Computed values

Formula, Symmetry, Case, Method, Result, experiment
NiPt5Fe2, "I4/mmm, tetragonal", -, PET-OMat-S (machine-learned potential), lowest zone-centre optic mode frequency (negative when imaginary) 57.62 1/cm, -
ZrAs2O6F2, "P-3m1, trigonal", -, r2SCAN+D3(BJ), lowest zone-centre optic mode frequency (negative when imaginary) -38.04 1/cm, -
LaWF6, "Fm-3m, cubic", lattice fixed to that of ScWF6, SevenNet-0 (machine-learned potential), lowest zone-centre optic mode frequency (negative when imaginary) -194.9 1/cm, -
2H-stannic sulfide, "P-3m1, trigonal", +2.4% axial strain in the [11-20] direction, r2SCAN+D3(BJ), lowest zone-centre optic mode frequency (negative when imaginary) 195.1 1/cm; isotropic average of the lattice thermal conductivity tensor at room temperature 10.24 W m⁻¹ K⁻¹; phonon thermal conductivity perpendicular to the c-axis at room temperature 14.32 W m⁻¹ K⁻¹; lattice thermal conductivity κL along c at room temperature 2.073 W m⁻¹ K⁻¹; isotropic average of the lattice thermal conductivity tensor at room temperature in the absence of isotopic disorder 10.43 W m⁻¹ K⁻¹, "SnS2 (P-3m1): thermal conductivity 3.45 W/(m K) (nanostructure, 16 nm, in the basal plane, 295 K, microfabricated thermoelectric measurement platform)"
KAgZnSeS, "P-1, triclinic", -, PET-MAD-S 1.6 (machine-learned potential), lowest zone-centre optic mode frequency (negative when imaginary) 37.42 1/cm, -
ordered Ga0.5Al0.5N, "Pmmn, orthorhombic", sheared by +4.5% between the [010] and [001] axes, GGA-PBEsol, lowest zone-centre optic mode frequency (negative when imaginary) 151.9 1/cm; isotropic average of the lattice thermal conductivity tensor at room temperature 14.87 W m⁻¹ K⁻¹; isotropic average of the lattice thermal conductivity tensor at room temperature in the absence of isotopic disorder 14.95 W m⁻¹ K⁻¹, -
Nb6V, "C2/m, monoclinic", -, r²SCAN, lowest zone-centre optic mode frequency (negative when imaginary) 87.16 1/cm, -
ordered MoS0.75Se0.25Te, "P3m1, trigonal", (0001) in-plane biaxial strain of +0.8%, rVV10, lowest zone-centre optic mode frequency (negative when imaginary) 14.93 1/cm, -
Pb2Ge3C, "Cm, monoclinic", P = 6 GPa, DFT-LDA, lowest zone-centre optic mode frequency (negative when imaginary) 38.27 1/cm, -
MgNb2B6, "P6/mmm, hexagonal", -, HSE, lowest zone-centre optic mode frequency (negative when imaginary) 247.8 1/cm, -
Cs2AgAuTe2, "P-6m2, hexagonal", -, MACE-MPA-0 (machine-learned potential), lowest zone-centre optic mode frequency (negative when imaginary) 24.24 1/cm, -
SrGeNb2O8, "C2/m, monoclinic", "(001) plane strained biaxially by -3%, remaining dimensions unchanged", GGA-PBEsol, lowest zone-centre optic mode frequency (negative when imaginary) 28.25 1/cm, -